DFT results

compound, space group, experiment, functional, V/N [Å3/atom]
tetragonal intermetallic Sc₂CoRu, No. 123, -, r²SCAN, 16.0
hexagonal iridium silicide Ir₂Si₃, No. 194, -, r²SCAN, 15.2
trigonal PuBrCl, No. 156, -, r2SCAN+rVV10, 28.4
Mn2Cm3Sb3O14, R-3m, -, r2SCAN+U, 12.9
Ni3Al2, P4/mmm, -, r²SCAN, 11.5
orthorhombic SbO₂(OH), No. 43, -, r²SCAN, 14.0
cubic intermetallic MgZrRhIn, No. 216, -, r²SCAN, 18.0
CoPd5Cu6, Immm, -, r²SCAN, 13.0
trigonal Ba₂Zn₂Ga₂Cr₇Sn₂O₂₂, No. 164, -, r2SCAN+U, 11.5
trigonal intermetallic MgRh₃Ga₂, No. 164, -, r²SCAN, 13.7
Cr2NiRh2, C2/m, -, r²SCAN, 12.9
YCrPaO6, P312, -, r²SCAN, 12.9
monoclinic C₁₀H₁₀N₄NiS₄, No. 15, -, r2SCAN+rVV10, 12.3
tetragonal intermetallic Rh₄PtZn₂Sn, No. 123, -, r²SCAN, 14.6
tetragonal intermetallic SrCu₄Zn₉, No. 140, -, r²SCAN, 15.1
VRh6Pt, P4/mmm, -, r²SCAN, 13.8
SeF, P1, -, r2SCAN+rVV10, 21.0
orthorhombic RbSb(SO₄)F₂, No. 33, volume 15.97 Å³/atom (diffraction), r²SCAN, 16.1
PdSe, R3m, "PdSe (P42/mbc): volume 19.50 Å³/atom (153 K, diffraction)", r²SCAN, 19.2
hexagonal hafnium gold carbide Hf₂AuC, No. 194, -, r²SCAN, 16.4
monoclinic cesium mercury plutonium oxide Cs₂HgPu₃O₁₂, No. 12, -, r²SCAN, 18.1
NiPt2F8, C2/m, -, r2SCAN+U, 12.7
monoclinic manganese arsenide MnAs₄, No. 12, -, r²SCAN, 21.3
Ca2Mg3In, R-3m, -, r²SCAN, 27.2
tetragonal strontium magnesium silver germanide Sr₂MgAg₃Ge₄, No. 115, -, r²SCAN, 22.1
tetragonal scandium cobalt copper silicide ScCoCuSi₂, No. 119, -, r²SCAN, 14.1
hexagonal intermetallic Zr₆PdAl₂, No. 189, -, r²SCAN, 20.9
K3ReO5, P3121, -, r²SCAN, 17.3
monoclinic zirconium nickel palladium antimonide Zr₃Ni₂Pd₂Sb₄, No. 6, -, r²SCAN, 20.0
orthorhombic Rb₂CuClF₃, No. 41, -, r2SCAN+U, 20.6
hexagonal calcium copper zinc arsenide Ca₂CuZn₂As₃, No. 194, -, r²SCAN, 20.4
Y4BBr6, C2/c, volume 27.70 Å³/atom (diffraction), r2SCAN+rVV10, 27.8